Computed values

r²SCAN+rVV10 predicts that α-silicon nitride [P31c] has a theoretical smallest direct gap of 5.321 eV. In the lab, it shows an optical gap of 5.6 eV (powder, diffuse reflectance edge).
DFT (PBEsol) gives monoclinic Pb5Sn5S6Te4 [Cm] (under biaxial strain of +1.2% in the (100) plane) (remark: doubtful: the gap is so narrow that the bands may be crossed or inverted) a theoretical smallest direct gap of 0.110 eV.
rev-vdW-DF2 gives MoSeTe [P-3m1] (+2.4% biaxial strain in the (0001) plane) a theoretical smallest direct gap of 1.038 eV.
HSE06@PBE gives Li2AgF3 [P63/mcm] a theoretical smallest direct gap of 3.486 eV.
DFT (LDA) gives HfPtGe [F-43m] (on the lattice of TiPtGe) a theoretical smallest direct gap of 2.241 eV.
DFT (LDA) gives monoclinic AlB5P6 [Pm] a theoretical smallest direct gap of 0.464 eV.
hybrid DFT (HSE06) predicts that a sheet of SbInSe2Te has a theoretical smallest direct gap of 1.608 eV.
HSE06@PBE gives trigonal Ba3P6N8O6 [P-3] (+4.5% [1-100]/[11-20] shear strain) a theoretical smallest direct gap of 6.032 eV.